First-principles data

| formula | space group | case | expt. | functional | result |
|---|---|---|---|---|---|
| rhombohedral CdHgSTe | #160 | P substitutional on S (P_S), sublattice concentration 1/7 | - | PBE | unit-cell parameter a 4.423 Å; length of lattice vector c 22.11 Å; average bond length at the dopant site (4 nearest neighbors) 2.509 Å; relative change in mean atomic volume -0.623 % |
| D022 TaAl3 | #139 | - | a = 5.433 Å (D0_22, enlarged cell, a is sqrt2 times conventional), density 7.02 g/cm³ (given as specific gravity) | PBE | unit-cell parameter a 3.859 Å; length of lattice vector c 8.568 Å; density ρ 6.819 g/cc; average nearest-neighbor distance 2.728 Å; minimum nearest-neighbour distance 2.728 Å |
| monoclinic GaAl5Sb6 | #8 | - | - | PBEsol | unit-cell parameter a 18.94 Å; lattice parameter b 4.361 Å; length of lattice vector c 8.723 Å; β (conventional cell) 103.3 degrees |
| rhombohedral LiCd | #166 | - | - | PBEsol | unit-cell parameter a 3.000 Å; length of lattice vector c 14.38 Å; density ρ 5.306 g/cc; average nearest-neighbor distance 2.957 Å; minimum nearest-neighbour distance 2.957 Å |
| MgZn2O3 | Pmm2 | Ag substituting for Zn (site 3 of 3), 6.25% Ag | - | r2SCAN | unit-cell parameter a 3.236 Å; lattice parameter b 9.689 Å; length of lattice vector c 4.572 Å; average bond length at the dopant site (4 nearest neighbors) 2.209 Å; relative change in mean atomic volume 1.225 % |
| modderite (CoAs) | - | - | a = 5.28 Å (orthorhombic MnP-type, 300 K, Pnma setting, powder XRD, on the paper's own axes), density 8.22 g/cm³ (orthorhombic, 298 K) | PBE | unit-cell parameter a 5.265 Å; lattice parameter b 3.494 Å; length of lattice vector c 5.862 Å; density ρ 8.245 g/cc; average nearest-neighbor distance 2.313 Å; minimum nearest-neighbour distance 2.313 Å |
| trigonal Au3CuSn4 | #164 | - | - | PBEsol | unit-cell parameter a 4.278 Å; length of lattice vector c 10.82 Å; density ρ 10.94 g/cc; average nearest-neighbor distance 2.720 Å; minimum nearest-neighbour distance 2.589 Å |
| rhombohedral Zn3Ga2O6 | #160 | N substitutional on O (N_O) (site 5 of 6), N doping level: 5.56% | - | PBE | unit-cell parameter a 3.248 Å; length of lattice vector c 42.02 Å; average bond length at the dopant site (4 nearest neighbors) 2.062 Å; relative change in mean atomic volume 0.333 % |
| trigonal In5AlAs2Sb4 | #156 | Si substitutional on Sb (Si_Sb) (site 3 of 4), sublattice concentration 1/16 | - | PBE | unit-cell parameter a 4.510 Å; length of lattice vector c 22.25 Å; average bond length at the dopant site (4 nearest neighbors) 2.608 Å; relative change in mean atomic volume -1.183 % |
| TaWS2Se2 | P3m1 | As substituting for Se (next to 3 Ta), 25% As | - | PBE+D3(BJ) | unit-cell parameter a 3.233 Å; length of lattice vector c 12.62 Å; average bond length at the dopant site (3 nearest neighbors) 2.788 Å; relative change in mean atomic volume -1.569 % |
| CuAl3 | R-3m | - | - | PBE | unit-cell parameter a 2.832 Å; length of lattice vector c 26.16 Å; density ρ 3.961 g/cc; average nearest-neighbor distance 2.664 Å; minimum nearest-neighbour distance 2.608 Å |
| cubic Ca6N2SbAs | #225 | - | - | PBE | unit-cell parameter a 9.633 Å |